Simulation summary

PBEsol gives Mo2Nb [I4/mmm] an elastic stiffness c13 of 155.1 GPa, an elastic stiffness c33 of 424.1 GPa, an elastic stiffness c44 of 87.29 GPa, a Voigt-Reuss-Hill Poisson ratio ν_VRH of 0.315, a polycrystalline longitudinal sound velocity of 6.282 km/s and an aggregate shear-wave velocity V_S of 3.268 km/s.

PBEsol predicts that zinc silicon nitride [R-3m] (-1.6% (0001) biaxial strain) has an elastic stiffness c13 of 115.8 GPa, an elastic stiffness c33 of 542.9 GPa, an elastic stiffness c44 of 67.98 GPa, a strain energy of 9.810 meV/atom, a mean in-plane stress (negative in compression) of -10.92 GPa and a Voigt-Reuss-Hill Poisson ratio ν_VRH of 0.289.

PBEsol gives AlMoRu2 [P4/mmm] an elastic stiffness c13 of 210.1 GPa, an elastic stiffness c33 of 388.9 GPa, an elastic stiffness c44 of 126.5 GPa, a Drude ħω_p (rms average over x, y and z) of 4.729 eV, a free-carrier plasma energy in the ab plane of 4.313 eV and an intraband plasma frequency ω_p (E ∥ c) of 5.468 eV.

PBEsol gives CHfPTi [P4/mmm] an elastic stiffness c13 of 57.22 GPa, an elastic stiffness c33 of 484.9 GPa, an elastic stiffness c44 of 89.08 GPa, a Drude ħω_p (rms average over x, y and z) of 5.183 eV, a free-carrier plasma energy in the ab plane of 4.932 eV and an intraband plasma frequency ω_p (E ∥ c) of 5.652 eV.

PBE+D3(BJ) gives 2H-tin(IV) sulfide [P-3m1] (-0.5% (0001) biaxial strain) an elastic stiffness c13 of 13.67 GPa, an elastic stiffness c33 of 30.49 GPa, an elastic stiffness c44 of 10.76 GPa and a Voigt-Reuss-Hill Poisson ratio ν_VRH of 0.237. When unstrained SnS2 (2H (also labelled 1T), trigonal berndtite, P-3m1) is measured, the C33 is 39 GPa (single crystal, 295 K, rho*v_L^2 from time-domain Brillouin scattering velocity).

r2SCAN gives bct Sn [I4/mmm] an elastic stiffness c13 of 50.05 GPa, an elastic stiffness c33 of 46.68 GPa, an elastic stiffness c44 of 19.77 GPa, a Drude ħω_p (rms average over x, y and z) of 11.40 eV, a free-carrier plasma energy in the ab plane of 11.54 eV and an intraband plasma frequency ω_p (E ∥ c) of 11.12 eV.

PBEsol gives Hf2VTiN4 [I4/mmm] (remark: not the ground state) an elastic stiffness c13 of 103.7 GPa, an elastic stiffness c33 of 632.0 GPa, an elastic stiffness c44 of 130.6 GPa, a largest atomic spin magnetic moment of 1.028 Bohr magnetons, a Voigt-Reuss-Hill Poisson ratio ν_VRH of 0.238 and a polycrystalline longitudinal sound velocity of 6.918 km/s.

PBEsol predicts that Y2ScInN4 [P4mm] has an elastic stiffness c13 of 113.7 GPa, an elastic stiffness c33 of 301.1 GPa, an elastic stiffness c44 of 62.30 GPa, a Voigt-Reuss-Hill Poisson ratio ν_VRH of 0.283, a polycrystalline longitudinal sound velocity of 6.892 km/s and an aggregate shear-wave velocity V_S of 3.789 km/s.

r2SCAN gives AsCTi2 [R-3m] an elastic stiffness c13 of 126.9 GPa, an elastic stiffness c33 of 282.7 GPa, an elastic stiffness c44 of 119.9 GPa, a Drude ħω_p (rms average over x, y and z) of 4.160 eV, a free-carrier plasma energy in the ab plane of 4.956 eV and an intraband plasma frequency ω_p (E ∥ c) of 1.669 eV.

PBEsol predicts that ordered AlAs0.5Sb0.5 [P-4m2] (+0.75% (001) biaxial strain) has an elastic stiffness c13 of 44.97 GPa, an elastic stiffness c33 of 87.67 GPa, an elastic stiffness c44 of 42.77 GPa, a strain energy of 0.820 meV/atom, a mean in-plane stress (negative in compression) of 0.677 GPa and a Voigt-Reuss-Hill Poisson ratio ν_VRH of 0.264.

PBEsol gives TaSiC2 [R3m] an elastic stiffness c13 of 109.3 GPa, an elastic stiffness c33 of 400.0 GPa, an elastic stiffness c44 of 49.86 GPa, a Drude ħω_p (rms average over x, y and z) of 3.868 eV, a free-carrier plasma energy in the ab plane of 3.847 eV and an intraband plasma frequency ω_p (E ∥ c) of 3.910 eV.

r2SCAN gives AgAlCu [P3m1] an elastic stiffness c13 of 73.34 GPa, an elastic stiffness c33 of 209.6 GPa, an elastic stiffness c44 of 34.22 GPa, a Drude ħω_p (rms average over x, y and z) of 7.778 eV, a free-carrier plasma energy in the ab plane of 7.542 eV and an intraband plasma frequency ω_p (E ∥ c) of 8.231 eV.